DFT results

Compound & Symmetry & System & observed & Theory & Result \\
\hline
Cd2Hg2STe3 & Pmm2 & - & - & Stillinger-Weber (force field) & shear modulus (Hill average) 19.23 GPa; Young's modulus (Hill average) 50.75 GPa; Poisson's ratio (Hill average) 0.319; longitudinal speed of sound in a polycrystal 3.247 km/s; transverse speed of sound in a polycrystal 1.673 km/s; elastic Debye temperature 176.7 K \\
Ca$_{2}$IrZnC & No. 123 & - & - & DFT (PBEsol) & density of states within about 0.2 eV of the Fermi level 0.451 states/eV per atom; shear modulus (Hill average) 46.63 GPa; Young's modulus (Hill average) 117.6 GPa; elastic constant C11 144.2 GPa; elastic constant C12 9.49 GPa; elastic constant C13 27.26 GPa \\
AgZnAsS$_{4}$ & No. 82 & - & - & DFT (PBEsol) & static dielectric constant 11 \\
CaGeTe$_{2}$ & No. 166 & at 2 GPa & - & r2SCAN meta-GGA & calculated band gap 1.7 eV \\
Cs2AgTlCl5F & I4mm & - & - & r2SCAN meta-GGA & density 4.588 g/cm³; mean distance to the nearest neighbour 2.718 Å; lattice constant a 7.507 Å; lattice constant c 9.947 Å; mean distance from F to its 2 nearest neighbours 2.310 Å; mean distance from Cl to its 2 nearest neighbours 2.664 Å \\
MgCdO2 & Pmmn & - & - & DFT (PBEsol) & bulk modulus 151 GPa \\
ZnAlAsSe & No. 160 & -1% biaxial strain in the (0001) plane & - & PBEsol+D3 & calculated band gap 1.5 eV \\
Zr4C2SbS & P-6m2 & - & - & r2SCAN meta-GGA & lattice constant a 3.439 Å; lattice constant c 13.10 Å; density 6.718 g/cm³; mean distance to the nearest neighbour 2.463 Å \\
K$_{2}$Bi$_{2}$O$_{2}$SSe & No. 99 & - & - & HSE06+D3(BJ) & electron effective mass 0.27 m_e \\
NaAlSe2O8 & C2/m & - & - & HSE06 hybrid DFT & calculated smallest direct gap 5.575 eV \\
Cs$_{2}$K$_{2}$Mg$_{4}$Sb$_{3}$As & No. 107 & - & - & r2SCAN meta-GGA & electron effective mass 0.19 m_e \\
InGaSb$_{2}$P$_{4}$ & No. 38 & - & - & HSE06 hybrid DFT & formation energy 0.1 eV/atom \\
monoclinic Ag$_{2}$BeI$_{3}$Br & Cm & - & - & PET-OMAD-S (machine-learned potential) & volume 32 Å³/atom \\
W$_{2}$MoSi$_{6}$ & No. 21 & - & - & MN12-SX & calculated smallest direct gap 1.029 eV \\
barium titanium oxide (BaTiO$_{3}$) & No. 20 & - & BaTiO3 (P4mm): band gap 3.4 eV (bulk) & evGW0@r²SCAN & calculated band gap 4.1 eV \\
Sc2In3GaN6 & C2/m & - & - & r2SCAN meta-GGA & electron effective mass 0.20 m_e \\
wurtzite cadmium(II) sulfide & - & +1.5% biaxial strain in the (11-20) plane & unstrained CdS (P63mc): volume 25.12 Å³/atom (diffraction) & r2SCAN meta-GGA & volume 26 Å³/atom \\
Ba$_{2}$PbF$_{6}$ & No. 71 & +0.8% biaxial strain in the (010) plane & - & SevenNet-l3i5+D3(BJ) (machine-learned potential) & lowest optical phonon at the zone centre (negative if imaginary) -28.35 cm⁻¹ \\
TaNbAs$_{2}$P$_{2}$ & No. 2 & - & - & DFT (PBEsol) & shear modulus (Hill average) 103.7 GPa; Young's modulus (Hill average) 253.9 GPa; highest zone-centre vibration of the computed cell 372.5 cm⁻¹; energy of mixing from NbAsP and TaAsP in the C2/m structure -0.690 meV/atom; Poisson's ratio (Hill average) 0.225; longitudinal speed of sound in a polycrystal 6.026 km/s \\
AlSnGe$_{2}$C$_{3}$N & No. 6 & - & - & DFT (PBEsol) & formation energy 0.2 eV/atom \\
CaSnTeO$_{6}$ & No. 149 & - & - & optPBE-vdW & formation energy -1.9 eV/atom \\
calcium metaniobate (CaNb$_{2}$O$_{6}$) & No. 12 & - & - & DD-RSH-CAM & calculated band gap 6.6 eV \\
Sc$_{4}$InGaC$_{2}$ & No. 187 & - & - & SevenNet-l3i5 (machine-learned potential) & lowest optical phonon at the zone centre (negative if imaginary) 62.00 cm⁻¹ \\
V3Mo3Ge2Si & P-62m & on the lattice of Ti3Mo3Ge2Si & - & HSE12s & density of states within about 0.2 eV of the Fermi level 0.273 states/eV per atom \\